Computed values

According to PBEsol, ordered In₀.₅Ga₀.₅BN₂ [No. 121] (under biaxial strain of -0.8% in the (110) plane) (remark: without LO-TO splitting) has a highest phonon wavenumber at q = 0 (without LO–TO splitting) of 906 cm^-1.
At the r²SCAN level, MgCuN [No. 131] (remark: doubtful: the gap is so narrow that the bands may be inverted) shows a direction-averaged hole mass mh (harmonic mean) of 0.109 m₀.
According to PET-MAD-S 1.6 (machine-learned potential), ordered Ga₀.₅Al₀.₅As₀.₂₅Sb₀.₇₅ [No. 156] (+2% (112̄0) biaxial strain, out-of-plane dimension fixed) has a lowest optical phonon frequency at Γ (imaginary shown as negative) of 43.15 cm^-1.
According to PBEsol, Be3SnS2Te2 [P3m1] (at 6 GPa) has a volume of 18.4 Å³ per atom.
In experiments on Sc2Si2O7 (C2/m) at ambient pressure, the volume is 11.47 Å³/atom (diffraction). At the r²SCAN level, thortveitite (scandium disilicate) [No. 12] (external pressure of 12 GPa) shows a volume of 10.8 Å³ per atom.
According to HISS, Ge₁₃C [No. 119] (under biaxial strain of +1% in the (001) plane) has a volume of 21.0 Å³ per atom.
According to LDA, IrGe₂ [No. 58] has a near-Fermi-level density of states (DOS, window half-width ≈ 0.2 eV) of 0.388 states/eV per atom.
According to HSE06, Ta₂Nb₂CN [No. 156] (remark: without LO-TO splitting) has a highest phonon wavenumber at q = 0 (without LO–TO splitting) of 662 cm^-1.
According to SOGGA11, LiRbNa2S2 [P4mm] (remark: doubtful) has a direction-averaged hole mass mh (harmonic mean) of 1.580 m₀.
At the r²SCAN level, Na₂TaBiO₆ [No. 146] (remark: without LO-TO splitting) shows a highest phonon wavenumber at q = 0 (without LO–TO splitting) of 827 cm^-1.
According to PBEsol, FeIr₃ [No. 123] (under biaxial strain of +1.2% in the (110) plane) has a near-Fermi-level density of states (DOS, window half-width ≈ 0.4 eV) of 1.100 states/eV per atom, a largest normal-mode wavenumber at the simulation cell's Brillouin-zone center of 229.2 cm^-1, a largest atomic spin magnetic moment of 2.414 μB, an E_strained − E_unstrained of 8.098 meV per atom and an average in-plane stress (tensile positive) of 7.798 GPa.
In the lab, unstrained TiN (rock-salt (B1), Fm-3m) shows a band gap of 0 eV (a metal, no gap). At the r2SCAN-L level, titanium nitride (strained +3.6% in shear between [001] and [110]) shows a calculated band gap of 0.00 eV.
At the BLYP level, MgTa₃C [No. 221] shows a calculated band gap of 0.00 eV.
At the r2SCAN+D4 level, LaLuS₂F₂ [No. 12] shows an average high-frequency dielectric constant of 5.311 and an orientationally averaged refractive index in the long-wavelength limit of 2.304.
According to PET-OMat-S (machine-learned potential), sodium trisulfide [No. 43] has an incompressibility of 15 GPa.
At the r²SCAN level, BSi2P [I-42d] (at 8 GPa) shows a relative volume variation of -5.506 %.
At the r2SCAN+D3(BJ) level, tungstenite (tungsten disulfide) [No. 194] (external pressure of 4.5 GPa) shows a relative volume variation of -6.580 %.
At the r²SCAN level, HfZr2Ag [P4/mmm] shows a formation enthalpy of -0.08 eV per atom.
At the HSE06 level, TiSi2-type titanium digermanide (under biaxial strain of -1% in the (100) plane) shows a lowest optical phonon frequency at Γ (imaginary shown as negative) of 95.21 cm^-1.
When unstrained TaCo2Al (Fm-3m) is measured, the ordered moment is 0.75 μB (for Co). At the r2SCAN+SOC level, Heusler TaCo₂Al (under biaxial strain of -0.75% in the (001) plane) shows a near-Fermi-level density of states (DOS, window half-width ≈ 0.2 eV) of 0.210 states/eV per atom, a largest atomic spin magnetic moment of 1.155 μB and a maximum magnitude of the site-projected orbital moment of 0.046 μB.
At the SOGGA level, NbZr₃ [No. 25] shows a formation enthalpy of 0.09 eV per atom.
At the vdW-DF2 level, Cu2ZnPbS4 [I-4] shows a calculated band gap of 0.00 eV.
At the SevenNet-l3i5 (machine-learned potential) level, gallium(II) sulfide [No. 58] (uniaxial strain ∥ [100]: +2%) shows an E_strained − E_unstrained of 0.498 meV per atom and an axial stress under uniaxial loading (tensile positive) of 0.321 GPa.
At the r²SCAN level, TiNbSnC [P-3m1] shows a near-Fermi-level density of states (DOS, window half-width ≈ 0.2 eV) of 0.456 states/eV per atom.
At the HSE06 level, Sr₂CdSb₂ [No. 36] (uniaxial strain ∥ [001]: -1%) shows a calculated minimum direct band gap of 1.275 eV, an E_strained − E_unstrained of 0.269 meV per atom and an axial stress under uniaxial loading (tensile positive) of -0.249 GPa.
Experimentally, Ba2SiO4 (Pnma) has a volume of 15.84 Å³/atom (diffraction). At the r2SCAN+rVV10 level, Ba2SiO4 [Fddd] shows a volume of 17.2 Å³ per atom.
According to WC, Nb₆SbAl [No. 200] (in the unit cell of Nb₆WAl) has a near-Fermi-level density of states (DOS, window half-width ≈ 0.2 eV) of 1.342 states/eV per atom.
At the PBEsol level, V2Al [Cmcm] shows an incompressibility of 166 GPa.
At the PBEsol level, AuPt₂Zn [No. 119] (under biaxial strain of -1% in the (001) plane) (remark: without LO-TO splitting) shows a highest phonon wavenumber at q = 0 (without LO–TO splitting) of 181 cm^-1.
According to AM05, InB₄P₄Sb [No. 82] has a calculated band gap of 1.05 eV.
According to HSE06, TaMo₂ [No. 63] (remark: without LO-TO splitting) has a highest phonon wavenumber at q = 0 (without LO–TO splitting) of 260 cm^-1.
According to LDA, TiAlC₂ [No. 123] (in the unit cell of HfAlC₂) (remark: without LO-TO splitting) has a highest phonon wavenumber at q = 0 (without LO–TO splitting) of 522 cm^-1.